At the r2SCAN level, TlV3O8 [P21/m] shows a shear modulus of 15 GPa and a Young's modulus of 39 GPa.
At the r2SCAN level, Y$_7$ScPd$_{40}$Sn$_8$ [No. 139] shows a ΔH$_f$ of -0.7 eV atom⁻¹.
At the r2SCAN level, a Ga6Ni4Nd(20-21) slab [P-6m2] (without spin polarization) shows a specific surface energy of 1.3 J/m2.
According to r2SCAN+rVV10, DySbTe$_2$Se [No. 166] has a density of 6.50 g/cm³.
At the r2SCAN+U level, Ca3Co16GaO32 [P1] shows a shear modulus of 59 GPa and a Young's modulus of 150 GPa.
At the r2SCAN level, the (111) face of Ni$_5$Pt$_2$ [No. 12] shows a work function of 4.7 eV.
At the r2SCAN level, CaCu$_2$Ge$_2$ [No. 139] shows an average formation energy E$_f$ for a vacancy set of 1.46 eV.
At the r2SCAN level, the (20-21) face of PrPdIn [No. 189] shows a specific surface energy of 1.1 J/m2.
According to HSE06, InGa2AlO6 [Pna21] has a computed bandgap energy of 4.2 eV.
At the r2SCAN+rVV10 level, Y$_4$As$_2$O [No. 139] shows a compression modulus of 92 GPa.
According to r2SCAN, U$_2$Co$_3$Al [No. 194] has a ΔH$_f$ of -0.2 eV atom⁻¹.
At the HSEsol level, Pb$_7$CdSn$_8$Te$_{16}$ [No. 8] (remark: without spin-orbit coupling) shows a computed bandgap energy of 0.1 eV.
At the r2SCAN level, La$_4$Zr$_3$O$_{12}$ [No. 148] shows a ΔH$_f$ of -3.7 eV atom⁻¹.
According to r2SCAN, the (310) face of B2 NiBe (no spin) has a work function of 4.4 eV.
At the r2SCAN level, Sr$_{22}$Nb$_{10}$O$_{47}$ [No. 1] shows a cell volume per atom of 15 Å^3/atom.
At the r2SCAN+rVV10 level, NaCuTe2 [P21/c] shows a compression modulus of 33 GPa.
At the r2SCAN+U level, monoclinic CuO [C2/c] shows a maximum on-site magnetic moment of 0.64 Bohr magnetons and a volume magnetization μ$_{0M}$ of 0.00 T. Experimentally, CuO (C2/c) has an ordered moment of 0.65 μB (for Cu).
At the HSE06+D3 level, CdAl$_4$As$_4$Se [No. 82] shows a magnetic moment per atom of 0.0 Bohr magnetons per atom.
According to r2SCAN, Pd$_5$Ge [No. 12] has a shear modulus of 47 GPa and a Young's modulus of 128 GPa.
At the r2SCAN+rVV10 level, the (101) face of NaSn$_2$Se$_3$ [No. 71] shows a work function of 4.8 eV.
At the r2SCAN level, Tm2GeTe [R-3m] shows a density of 8.46 g/cm³, a decomposition energy (negative if stable) of -42 meV atom⁻¹ and a density of states at the Fermi energy of 0.10 per eV per atom.
At the r2SCAN level, the (110) surface of Cu16Cd7GeSi8S32 [Cm] shows a specific surface energy of 0.3 J/m2.
According to r2SCAN+U, CaLaFeSnO$_6$ [No. 7] has a ΔH$_f$ of -2.7 eV atom⁻¹.
According to r2SCAN, Rb$_4$SrI$_6$ [No. 167] has a shear modulus of 6 GPa and a Young's modulus of 14 GPa.
According to r2SCAN, Rh$_5$HgGa$_4$ [No. 123] has a cell volume per atom of 14 Å^3/atom.
According to r2SCAN+rVV10, the (201) face of BiOS [No. 64] (remark: perhaps lowered by a distortion) has a specific surface energy of 0.6 J/m2.
At the r2SCAN level, the (221) face of Ca$_4$RuN$_4$ [No. 2] shows a work function of 2.7 eV.
At the r2SCAN level, Y$_3$Ni$_3$Zn [No. 63] shows a density of 6.41 g/cm³, a cohesive energy of 4.38 eV atom⁻¹ and a density of states at the Fermi energy of 0.588 per eV per atom.
At the B3LYP level, In2Si2O7 [C2/m] shows a cell volume per atom of 12 Å^3/atom. In the lab, it shows a volume of 11.89 Å³/atom (300 K, diffraction).
According to r2SCAN+rVV10, CaMgAl [Imma] has a density of 2.10 g/cm³, a decomposition energy (negative if stable) of 35 meV atom⁻¹, a cohesive energy of 2.81 eV atom⁻¹ and a density of states at the Fermi energy of 0.55 per eV per atom.
At the HSE06 level, SrNb2O6 [Pbcn] shows a computed lowest direct bandgap of 5.37 eV and a computed E$_g$^SOC of 5.36 eV. In the lab, SrNb2O6 (P21/c) shows a band gap of 4.18 eV (powder, UV-vis diffuse reflectance absorption edge).
At the r2SCAN+rVV10 level, cryolite-type Na$_3$YCl$_6$ shows a single-particle level of the hole polaron measured from the VBM of 2.97 eV and a hole self-trapping energy of 1.202 eV.